FeOCl (Pmmn) by PBE+D3, Reuss's bound, as under hydrostatic pressure (remark: D3 may have made this false) -> bulk modulus 23 GPa; vs observed: bulk modulus = 45 GPa (FeOCl type, 6 K, XRD equation of state)
Tb4GaSbS9 (Aea2) by HSE06+D3 -> cell volume per atom 20.9 A^3/atom; vs observed: volume = 21.94 Å³/atom (293 K, diffraction)
BaMn2As2 (I4/mmm) by BEEF-vdW -> computed direct gap Eg^dir 0.49 eV
Pb3Bi(PO4)3 (Cc) by vdW-DF3-opt2 -> cell volume per atom 14.8 A^3/atom
PbBi2S4 (Pnma) by PBEsol -> formation energy from the elements -0.44 eV per atom
Y3Ga5O12 (Ia-3d) by r2SCAN -> lattice parameter along the a axis 12.282 angstrom; vs observed: a = 12.29 Å (garnet, single crystal)
monoclinic ZnAs2 by r2SCAN-L -> cell volume per atom 23.8 A^3/atom; vs observed: volume = 23.29 Å³/atom (diffraction)
sphene (CaTiSiO5) (C2/c) by revPBE+D3 -> formation energy from the elements -3.02 eV per atom; vs observed: CaTiSiO5 (titanite, P21/c): formation enthalpy = -2601.4 kJ/mol (298.15 K)
rock-salt YbS (Fm-3m) by PBE -> polycrystalline shear modulus G 50.1 GPa, Young's modulus of a randomly oriented polycrystal 118 GPa, Poisson's ratio of a randomly oriented polycrystal 0.179, elastic stiffness coefficient c11 161 GPa, elastic stiffness coefficient c12 11.6 GPa, elastic stiffness coefficient c13 11.6 GPa
B3 AlP by revPBE (remark: of the electrons alone, at long wavelengths) -> refraction index 2.83, optical birefringence 0.000; vs observed: refractive index = 3 (zincblende, 298 K)
VCl3 (R-3) by optB86b-vdW -> lattice parameter along the a axis 5.935 angstrom, lattice parameter c 17.256 angstrom; vs observed: a = 6.045, c = 17.45 Å (hexagonal, 298 K)
full-Heusler Ru2TiGe by HSE06 -> formation energy from the elements -0.97 eV per atom
CaF2 (Fm-3m) by r2SCAN -> longitudinal velocity of sound 6.79 km/s, vT 3.71 km/s, Debye temperature θD 514 K; vs observed: longitudinal speed of sound = 6800 m/s, transverse speed of sound = 3.64 km/s (isotropic average), Debye temperature = 470 K (fluorite)
C15 HfZn2 by rVV10 -> formation energy from the elements -0.20 eV per atom
bixbyite La2O3 by PET-MAD (a learned potential that was trained on r2SCAN), at its own relaxed structure and not DFT's -> cell volume per atom 18.2 A^3/atom; vs observed: volume = 18.62 Å³/atom (diffraction)
La4Cu6MnS10 (P-1) by r2SCAN+rVV10 -> formation energy from the elements -1.45 eV per atom
La3CuO2S3 (Pnma) by r2SCAN+rVV10 -> cohesive energy 6.25 eV per atom
CuSiO3·H2O (R-3) by vdW-DF-cx -> polycrystalline shear modulus G 39.6 GPa, Young's modulus of a randomly oriented polycrystal 104 GPa, Poisson's ratio of a randomly oriented polycrystal 0.309, elastic stiffness coefficient c11 147 GPa, elastic stiffness coefficient c12 68.0 GPa, elastic stiffness coefficient c13 56.4 GPa
orthorhombic Ru2Si3 by vdW-DF3-opt2 -> cell volume per atom 13.8 A^3/atom; vs observed: volume = 13.45 Å³/atom (diffraction)
cervantite (SbO2) by r2SCAN+D4 -> lattice parameter along the a axis 5.438 angstrom, lattice parameter b 4.819 angstrom, lattice parameter c 11.809 angstrom; vs observed: a = 5.456, b = 4.814, c = 11.787 Å (diffraction, on the paper's own axes)
Sc3CrO6 (R-3) by LDA -> lattice parameter along the a axis 8.648 angstrom, lattice parameter c 10.030 angstrom; vs observed: a = 8.82, c = 10.22 Å
Th7Rh3 (P63mc) by SCAN -> net magnetic moment μ 0.00 μB per atom
1T-SnSe2 (P-3m1) by HSE06, corrected for spin-orbit coupling -> computed direct gap Eg^dir 1.83 eV; vs observed: smallest direct gap = 1.62 eV (CdI2 type, single crystal, 300 K, forbidden direct transitions, optical absorption edge)
cubic CsPbCl3 (Pm-3m) by vdW-DF-cx -> elastic stiffness coefficient c33 57.8 GPa, elastic stiffness coefficient c44 5.3 GPa, elastic stiffness coefficient c66 5.3 GPa; vs observed: C44 = 5.04 GPa (by ultrasound)
CaTi2O4-type MgCr2O4 by rVV10 -> bulk modulus 187 GPa; vs observed: bulk modulus = 185.4 GPa (with its pressure derivative fixed at 4, by x-ray diffraction under pressure)
KBH4 (P42/nmc) by r2SCAN+rVV10 -> cohesive energy 3.22 eV per atom
sillenite-type Bi12SiO20, geometry optimized with r2SCAN by G0W0 from r2SCAN -> computed direct gap Eg^dir 4.14 eV
BiCuOSe (P4/nmm), geometry optimized with r2SCAN by PBEsol with ACBN0's U's -> computed band gap Eg 0.70 eV; vs observed: band gap = 0.8 eV (ZrSiCuAs type, approximate)
galena (PbS) (Fm-3m) by RPBE -> frequency of the highest optical mode at Γ with LO–TO splitting 205 cm⁻¹, longitudinal-optical (LO) phonon frequency at the Brillouin zone center 205 cm⁻¹; vs observed: zone-centre LO phonon = 212 cm⁻¹ (single crystal, 298 K, infrared reflectivity oscillator fit)
rock-salt AgCl (Fm-3m) by HSEsol -> bulk modulus 53 GPa; vs observed: bulk modulus = 43.41 GPa (rock salt, 295 K, adiabatic, from single-crystal elastic constants, ultrasonic pulse)
2H-MoSe2 by optB86b-vdW -> bulk modulus 48 GPa; vs observed: bulk modulus = 45.7 GPa
chalcopyrite LiInTe2 by r2SCAN0 -> lattice parameter along the a axis 6.472 angstrom, lattice parameter c 12.564 angstrom; vs observed: a = 6.398, c = 12.46 Å (chalcopyrite)